Simulation summary

| compound | symmetry | case | method | remark | theoretical band gap [eV] | expt. |
|---|---|---|---|---|---|---|
| Mn2PtPd | P4/mmm | - | LDA | not the ground state | 0.00 | - |
| Ga2AlP3 | P3m1 | - | HSE06@PBE | - | 2.25 | - |
| cubic rubidium telluride | - | - | LDA | - | 1.72 | Rb2Te (phase not stated): band gap 3.3 eV |
| alpha-tin(II) selenide | - | -1.6% biaxial strain in the (100) plane | rev-vdW-DF2 | - | 0.35 | unstrained SnSe (orthorhombic layered (GeS type), Pnma): band gap 0.8 eV (single crystal, 300 K, optical reflectance) |
| sodium niobium oxide (NaNbO3) | Pm-3m | - | LDA | - | 1.67 | optical gap 3.29 eV (cubic, powder, polymerised gel synthesis, UV-visible absorption) |
| InGaAlN3 | P3m1 | +1.5% biaxial strain in the (11-20) plane, other dimensions held | HSE06@PBE | - | 2.11 | - |
| ordered Ge0.75Si0.25 | P3m1 | -2.4% uniaxial strain along [1-100] | GGA-PBEsol | - | 0.00 | - |
| HfSnS3Se | P3m1 | +2.4% uniaxial strain along [1-100], other dimensions held | HSE06 | - | 1.23 | - |
| hafnium trisulfide (HfS3) | - | atomically thin sheet, +0.8% biaxial strain in its plane | GGA-PBEsol | - | 1.04 | - |
| MgY2O4 | I4/mmm | - | LDA | - | 3.01 | - |
| Zn6SSe5 | P3m1 | - | AM05 | - | 1.62 | - |
| In2SeS | - | sheet, -1.2% biaxial strain in its plane | r²SCAN | - | 2.28 | - |
| KNbSe2 | P6_3/mmc | -1% biaxial strain in the (0001) plane | GGA-PBE | - | 0.70 | - |
| Pb2HfTiO6 | Amm2 | - | HSE06 | - | 3.56 | - |
| ZrWN2 | P-6m2 | - | revPBE | - | 0.00 | - |
| ordered Sn0.375Si0.125Ge0.5 | Amm2 | +1.6% uniaxial strain along [001], other dimensions held | PBE+SOC | - | 0.00 | - |
| TaCuAl2 | I4/mmm | - | optB86b-vdW | - | 0.00 | - |
| molybdenum phosphide (MoP) | P6_3/mmc | - | WC | - | 0.00 | MoP (P-6m2): band gap 0 eV (a metal, no gap) |
| LaYAl2O6 | I-42m | -1% uniaxial strain along [001] | GGA-PBEsol | - | 3.68 | - |
| HgS2 | Pa-3 | - | r²SCAN | doubtful: so small a gap may close between the k-points | 0.02 | - |
| cubic Ba2BiTaO6 | Fm-3m | - | HSE06@PBE | - | 3.85 | Ba2BiTaO6 (R-3): band gap 3.2 eV (film, 40 nm, optical absorption) |
| LuGaO3 | C2/m | - | HSE06@PBE | - | 4.78 | - |
| Sb2Te2S | R3m | - | HSE06@PBE | - | 0.58 | - |
| cubic zirconium oxide | - | - | HSE06@PBE | - | 5.32 | band gap 5.8 eV (cubic fluorite, indirect) |